Calculations on tetragonal Rb2PdF5 in P4/mmm, no. 123 with r2SCAN shifted to the HSE06 gap yield a n(0) of 1.79, an ion-clamped dielectric constant of 3.21, a refractive index at 589 nm of 2.02, a static electronic birefringence of 0.671, a birefringence (λ = 589 nm) of 1.154 and a direct absorption edge (α = 1 μm⁻¹) of 2.99 eV.
Calculations on monoclinic C17H10F5FeNO in P21, no. 4 with r2SCAN+rVV10 shifted to the HSE06 gap yield a n(0) of 1.83, an ion-clamped dielectric constant of 3.35, a refractive index at 589 nm of 1.90, a static electronic birefringence of 0.180, a birefringence (λ = 589 nm) of 0.259 and an Abbe no. of 14.
With r2SCAN shifted to the HSE06 gap, we obtain for Al2O3 in C2/c a n(0) of 1.68, an ion-clamped dielectric constant of 2.82, a refractive index at 589 nm of 1.69, a static electronic birefringence of 0.011, a birefringence (λ = 589 nm) of 0.011 and an Abbe no. of 83. Experiment gives Al2O3 (phase not stated) a refractive index of 1.76 (mean index) and an electronic permittivity of 3.1. Experiment gives Al2O3 (sapphire, R-3c) a size of the birefringence of 0.008 (single crystal, at 1053 nm).
Calculations on orthorhombic Sr2SiO4 in Fddd, no. 70 with r2SCAN shifted to the HSE06 gap yield a n(0) of 1.68, an ion-clamped dielectric constant of 2.83, a refractive index at 589 nm of 1.70, a static electronic birefringence of 0.007, a birefringence (λ = 589 nm) of 0.008 and an Abbe no. of 59. Measurements on Sr2SiO4 (P21/c) find a refractive index of 1.727 (at 656 nm, middle principal value, dispersion immersion method).
Calculations on monoclinic Rb2Ag2PaSe4 in C2/m, no. 12 with r2SCAN+rVV10 shifted to the HSE06 gap yield a n(0) of 2.31, an ion-clamped dielectric constant of 5.35, a refractive index at 589 nm of 2.45, a static electronic birefringence of 0.149, a birefringence (λ = 589 nm) of 0.206 and a direct absorption edge (α = 1 μm⁻¹) of 2.95 eV.
Calculations on rhombohedral SrCaAsI in R3m, no. 160 with r2SCAN+rVV10 shifted to the HSE06 gap yield a n(0) of 2.37, an ion-clamped dielectric constant of 5.60, a refractive index at 589 nm of 2.62, a static electronic birefringence of 0.009, a birefringence (λ = 589 nm) of 0.064 and a direct absorption edge (α = 1 μm⁻¹) of 2.43 eV.
Calculations on tetragonal Rb2PoBr2Cl4 in I4/m, no. 87 with r2SCAN+rVV10 shifted to the HSE06 gap yield a n(0) of 1.98, an ion-clamped dielectric constant of 3.92, a refractive index at 589 nm of 2.07, a static electronic birefringence of 0.125, a birefringence (λ = 589 nm) of 0.170 and an Abbe no. of 14.
With r2SCAN shifted to the HSE06 gap+SOC, we obtain for monoclinic Li2CaCeTe4 in P2/m, no. 10 a n(0) of 2.88, an ion-clamped dielectric constant of 8.29, a refractive index at 589 nm of 3.55, a static electronic birefringence of 0.194, a birefringence (λ = 589 nm) of 0.386 and a direct absorption edge (α = 1 μm⁻¹) of 1.45 eV.
With r2SCAN shifted to the HSE06 gap, we obtain for monoclinic Na2Cu2NpS4 in C2/m, no. 12 a n(0) of 2.53, an ion-clamped dielectric constant of 6.40, a refractive index at 589 nm of 3.03, a static electronic birefringence of 0.391, a birefringence (λ = 589 nm) of 0.907 and a direct absorption edge (α = 1 μm⁻¹) of 1.64 eV.
Calculations on PbNi2GeO6 in R3 with r2SCAN+U shifted to the HSE06 gap yield a n(0) of 2.31, an ion-clamped dielectric constant of 5.32, a refractive index at 589 nm of 2.51, a static electronic birefringence of 0.054, a birefringence (λ = 589 nm) of 0.033 and a direct absorption edge (α = 1 μm⁻¹) of 1.89 eV.
With r2SCAN shifted to the HSE06 gap, we obtain for Pm2Be2GeO7 in P-421m a n(0) of 1.85, an ion-clamped dielectric constant of 3.42, a refractive index at 589 nm of 1.87, a static electronic birefringence of 0.032, a birefringence (λ = 589 nm) of 0.034 and an Abbe no. of 54.
With r2SCAN+rVV10 shifted to the HSE06 gap, we obtain for trigonal W2MoTe2Se4 in P3m1, no. 156 a n(0) of 3.59, an ion-clamped dielectric constant of 12.9, a refractive index at 589 nm of 4.07, a static electronic birefringence of 0.798, a birefringence (λ = 589 nm) of 1.034 and a direct absorption edge (α = 1 μm⁻¹) of 1.65 eV.
With r2SCAN+U shifted to the HSE06 gap, we obtain for LiTiO2 in P-1 a n(0) of 2.20, an ion-clamped dielectric constant of 4.84, a refractive index at 589 nm of 2.40, a static electronic birefringence of 0.103, a birefringence (λ = 589 nm) of 0.288 and a direct absorption edge (α = 1 μm⁻¹) of 1.71 eV.
Calculations on monoclinic BiPaTe4 in P2/m, no. 10 with r2SCAN shifted to the HSE06 gap+SOC yield a n(0) of 3.49, an ion-clamped dielectric constant of 12.2, a refractive index at 589 nm of 4.49, a static electronic birefringence of 0.739, a birefringence (λ = 589 nm) of 1.374 and a direct absorption edge (α = 1 μm⁻¹) of 1.44 eV.
Calculations on orthorhombic Fe2CrO5 in Cmcm, no. 63 with r2SCAN+U shifted to the HSE06 gap yield a n(0) of 2.34, an ion-clamped dielectric constant of 5.48, a refractive index at 589 nm of 2.67, a static electronic birefringence of 0.073, a birefringence (λ = 589 nm) of 0.442 and a direct absorption edge (α = 1 μm⁻¹) of 2.18 eV.
Calculations on orthorhombic ZnCrRhO4 in Imma, no. 74 with r2SCAN+U shifted to the HSE06 gap yield a n(0) of 2.25, an ion-clamped dielectric constant of 5.07, a refractive index at 589 nm of 2.33, a static electronic birefringence of 0.052, a birefringence (λ = 589 nm) of 0.055 and an Abbe no. of 20.
Calculations on monoclinic Ag2Zn(CO3)2 in C2/m, no. 12 with r2SCAN shifted to the HSE06 gap yield a n(0) of 1.83, an ion-clamped dielectric constant of 3.36, a refractive index at 589 nm of 1.86, a static electronic birefringence of 0.194, a birefringence (λ = 589 nm) of 0.209 and an Abbe no. of 41.
Calculations on Ga2S3 in Cm with r2SCAN+rVV10 shifted to the HSE06 gap yield a n(0) of 2.26, an ion-clamped dielectric constant of 5.11, a refractive index at 589 nm of 2.36, a static electronic birefringence of 0.067, a birefringence (λ = 589 nm) of 0.067 and a direct absorption edge (α = 1 μm⁻¹) of 2.91 eV. Experiment gives Ga2S3 (β, monoclinic, Cc) a size of the birefringence of 0.0239 (single crystal). Experiment gives Ga2S3 (γ, F-43m) an electronic permittivity of 5.8 (298 K, infrared reflectivity).
Calculations on monoclinic C2H8CoMoN2O4 in P21/c, no. 14 with r2SCAN+rVV10 shifted to the HSE06 gap yield a n(0) of 1.80, an ion-clamped dielectric constant of 3.24, a refractive index at 589 nm of 1.83, a static electronic birefringence of 0.048, a birefringence (λ = 589 nm) of 0.057 and an Abbe no. of 34.
With r2SCAN+rVV10 shifted to the HSE06 gap, we obtain for monoclinic CoSeCl in P21/m, no. 11 a n(0) of 2.77, an ion-clamped dielectric constant of 7.67, a refractive index at 589 nm of 3.10, a static electronic birefringence of 0.435, a birefringence (λ = 589 nm) of 0.555 and a direct absorption edge (α = 1 μm⁻¹) of 2.67 eV.
With r2SCAN shifted to the HSE06 gap, we obtain for orthorhombic La2O2(O2) in Immm, no. 71 a n(0) of 1.91, an ion-clamped dielectric constant of 3.66, a refractive index at 589 nm of 1.94, a static electronic birefringence of 0.036, a birefringence (λ = 589 nm) of 0.039 and an Abbe no. of 41.
Calculations on monoclinic Rb3La2HoTe6 in C2/m, no. 12 with r2SCAN+rVV10 shifted to the HSE06 gap yield a n(0) of 2.43, an ion-clamped dielectric constant of 5.90, a refractive index at 589 nm of 2.71, a static electronic birefringence of 0.149, a birefringence (λ = 589 nm) of 0.257 and a direct absorption edge (α = 1 μm⁻¹) of 2.77 eV.
Calculations on monoclinic C5H3BrOS in P21/c, no. 14 with r2SCAN+rVV10 shifted to the HSE06 gap yield a n(0) of 1.92, an ion-clamped dielectric constant of 3.67, a refractive index at 589 nm of 2.00, a static electronic birefringence of 0.365, a birefringence (λ = 589 nm) of 0.422 and an Abbe no. of 14.
With r2SCAN shifted to the HSE06 gap, we obtain for Li4CaBi2 in R-3m a n(0) of 3.16, an ion-clamped dielectric constant of 9.98, a refractive index at 589 nm of 4.33, a static electronic birefringence of 0.064, a birefringence (λ = 589 nm) of 0.268 and a direct absorption edge (α = 1 μm⁻¹) of 1.58 eV.